Calculated properties

SnSi5 (space group P3m1) by GFN1-xTB (tight binding) => K_0 76 GPa
monoclinic Ni3CoGe2Si2 (space group Pm, no. 6), +4.5% biaxial strain parallel to (001) by DFT (r2SCAN) => D(E) averaged from about 0.2 eV below to about 0.2 eV above E_F 0.326 states/eV per atom
trigonal SnZnCu2O4 (space group P-3m1, no. 164), at 4 GPa by DFT-LDA => D(E) averaged from about 0.2 eV below to about 0.2 eV above E_F 0.458 states/eV per atom, spin polarization near E_F -27.61 %, highest spin moment of any atom 0.144 μB
trigonal Nb2TaTiN4 (space group P3m1, no. 156) by DFT (PBEsol) => mean atomic volume 10 A^3/atom
tetragonal ordered Sn0.25Si0.75O2 (space group P-4m2, no. 115) by PBE+D3(BJ) => calculated VBM–CBM gap 3.6 eV
rhombohedral Ge3Si5C5Sn3 (space group R3m, no. 160), +1.5% biaxial strain parallel to (0001) by DFT (PBE) => D(E) averaged from about 0.4 eV below to about 0.4 eV above E_F 0.106 states/eV per atom, strain energy 4.683 meV per atom, ⟨σ_∥⟩ (tension positive) 3.030 GPa
hexagonal AlNiY3S7 (space group P63, no. 173), spins antiparallel between neighbouring (0001) planes by DFT (PBEsol) => net magnetization 0.0 μB per atom
monoclinic Si2GeO6 (space group C2, no. 5), (001) biaxial strain, ε_∥ = -3%, ε_⊥ = 0 by DFT (PBEsol) => strain energy 7.344 meV per atom, ⟨σ_∥⟩ (tension positive) -2.865 GPa
cubic ZrV (space group Pm-3m, no. 221), uniaxially strained by -1.2% along [001] by MACE-MPA-0 (machine-learned potential) => mean atomic volume 18 A^3/atom
dolomite-type SrB2SnO6 (space group R-3, no. 148), +2% biaxial strain parallel to (0001) by DFT (PBE) => strain energy 6.489 meV per atom, ⟨σ_∥⟩ (tension positive) 4.403 GPa
trigonal Ga3N2P (space group P3m1, no. 156), -3% biaxial strain parallel to (0001) by PET-OMAD-S (machine-learned potential) => strain energy 19.99 meV per atom, ⟨σ_∥⟩ (tension positive) -7.776 GPa
Sc3Y2Al3N8 (space group Cm) by DFT (PBE) => effective mass of electrons 0.46 m_e
K3VO3F2 (space group Fmm2) by PBE+U => formation energy -2.6 eV atom⁻¹
fluorite-type CoSi2 (space group Fm-3m, no. 225), +1% biaxial strain parallel to (001) by DFT-LDA => wavenumber of the lowest-lying optical phonon at the Brillouin zone centre (negative if imaginary) 331.9 1/cm
β-brass (ZnCu) (space group Pm-3m, no. 221) by optB88-vdW => K_0 110 GPa [experimental value: bulk modulus = 116.2 GPa (from measured elastic constants)]
cubic GaNi2Ru (space group Fm-3m, no. 225) by DFT (PBEsol) (remark: doubtful) => density 9.936 g/cm3
rhombohedral InKS2 (space group R-3m, no. 166), +0.75% biaxial strain parallel to (0001) by DFT (PBEsol) => calculated VBM–CBM gap 1.9 eV
monoclinic VFeSrF10 (space group Pc, no. 7) by DFT (r2SCAN) => highest spin moment of any atom 3.470 μB
rhombohedral CrPtSTe (space group R3m, no. 160) by rev-vdW-DF2 => density 7.667 g/cm3, mean nearest-neighbour distance 2.353 Å, a 3.980 Å, unit-cell parameter c 19.27 Å, mean distance between the chromium site and the 7 closest atoms 2.624 Å
Sr2ZrRuO6 (space group P4/mmm) by MACE-MPA-0 (machine-learned potential) (remark: not the ground state; without LO-TO splitting) => highest-frequency Γ mode without LO–TO splitting 714 1/cm
tetragonal SnHfPb2O6 (space group P4mm, no. 99), at 10 GPa by revPBE => calculated E_g (direct) 2.700 eV
hexagonal GaTi2 (space group P63/mmc, no. 194) by DFT (PBE) => D(E) averaged from about 0.2 eV below to about 0.2 eV above E_F 1.206 states/eV per atom, Drude ħω_p (rms average over x, y and z) 3.472 eV, free-carrier plasma energy in the ab plane 2.689 eV, ħω_p,c 4.659 eV, orientationally averaged ρλ figure of merit 10.54 10⁻¹⁶ Ω m², in-plane ρλ product 15.98 10⁻¹⁶ Ω m²
Cr2Se3 (space group R-3), +0.75% uniaxial strain along [0001] by DFT (PBEsol) => net magnetization 0.0 μB per atom
orthorhombic Zn3Rb2GeAs4 (space group C222, no. 21) by DFT (PBE) => formation energy -0.3 eV atom⁻¹
orthorhombic AgNaS (space group Pnma, no. 62), at 8 GPa by PBEsol+D3(BJ) => calculated E_g (direct) 0.436 eV
tetragonal ordered Hf0.5Ti0.5O2 (space group I-4m2, no. 119), -1.2% biaxial strain parallel to (001) by DFT (PBEsol) (remark: doubtful) => effective mass of electrons 0.78 m_e
In2AlP2Sb (space group Imm2) by WC => calculated E_g (direct) 0.227 eV
trigonal S (space group P3121, no. 152) by DFT-LDA (remark: doubtful: it relaxed to a cell whose proportions differ from the given one's by over 8%) => mean atomic volume 21 A^3/atom [experimental value: S (Fddd): volume = 26.15 Å³/atom (293 K, diffraction)]
Ir2PtNiSi4 (space group Pm), -2% biaxial strain in the (001) plane by DFT (PBE) => calculated VBM–CBM gap 0.0 eV
tetragonal BiLaK (space group I4/mmm, no. 139) by PET-OMAD-S (machine-learned potential) => mean atomic volume 40 A^3/atom
orthorhombic Na2TeO3 (space group Pma2, no. 28), uniaxially strained by +1.5% along [100] by DFT (PBE) (remark: doubtful: it includes the strain energy of another functional's geometry) => strain energy -0.419 meV per atom
rock-salt YSb (space group Fm-3m, no. 225) by DFT (PBEsol) => D(E) averaged from about 0.2 eV below to about 0.2 eV above E_F 0.148 states/eV per atom